formula & symmetry & case & observed & functional & remark & result \\
\hline
fergusonite lanthanum orthoniobate & - & S_O (site 2 of 2), 1 in 16 & undoped LaNbO4 (monoclinic fergusonite, C2/c): band gap 4.35 eV (powder, UV-vis diffuse reflectance) & DFT-HSE06 & - & theoretical widest gap near the Fermi level 4.002 eV; theoretical gap between filled and empty levels 4.002 eV \\
orthorhombic Ti₄Pb₃SrO₁₂ & #38 & In_Pb (site 1 of 3), 1 in 6 & - & HSEsol & doubtful & theoretical widest gap near the Fermi level 1.186 eV \\
tetragonal Sr₂OTe & #129 & P_Te, 1 in 8 & - & DFT-HSE06 & - & theoretical widest gap near the Fermi level 1.291 eV; theoretical gap between filled and empty levels 1.163 eV; net spin moment of the cell 1 μB \\
orthorhombic copper metagermanate & - & Fe_Ge, 1 in 6 & undoped CuGeO3 (Pmma): optical gap 3.5 eV (roughly, at an unstated temperature, from the absorption edge) & DFT-HSE06 & not the ground state; doubtful & theoretical widest gap near the Fermi level 2.594 eV; net spin moment of the cell 4 μB; largest spin moment on one atom 4.082 μB \\
wolframite-type scandium orthotantalate & - & - & - & DFT-r2SCAN & - & theoretical widest gap near the Fermi level 4.652 eV; theoretical gap between filled and empty levels 4.652 eV \\
rhombohedral LiNa₄I₅ & #166 & neutral V_I (site 1 of 3), 30-atom cell & - & DFT-PBEsol & - & theoretical widest gap near the Fermi level 2.430 eV; theoretical gap between filled and empty levels 0.075 eV \\
orthorhombic beryllium silicon nitride & - & Pb_Si, 1 in 16 & - & DFT-HSE06 & - & theoretical widest gap near the Fermi level 5.319 eV; theoretical gap between filled and empty levels 5.319 eV \\
cubic AlRbCs₂Cl₆ & #225 & Sr_Rb, 1 in 4 & - & DFT-HSE06 & - & theoretical widest gap near the Fermi level 5.617 eV; theoretical gap between filled and empty levels 0.000 eV \\
monoclinic V₂CaO₅ & #11 & Se_O (next to 3 V), 1 in 20 & - & MS-B86bl & - & theoretical widest gap near the Fermi level 1.094 eV; theoretical gap between filled and empty levels 1.094 eV \\
orthorhombic zinc metasilicate (ZnSiO₃) & #30 & - & - & DD-r²SCANH & - & theoretical widest gap near the Fermi level 6.147 eV; theoretical gap between filled and empty levels 6.147 eV \\
tetragonal ZnHgCd₂S₄ & #82 & - & - & HISS & - & theoretical widest gap near the Fermi level 2.294 eV; theoretical gap between filled and empty levels 2.294 eV \\
rhombohedral SnAl₂CdO₆ & #146 & neutral Cd_Al (site 1 of 2), 40-atom cell & - & DD-r²SCANH & - & theoretical widest gap near the Fermi level 3.637 eV; theoretical gap between filled and empty levels 0.000 eV; net spin moment of the cell 1 μB; largest spin moment on one atom 0.142 μB \\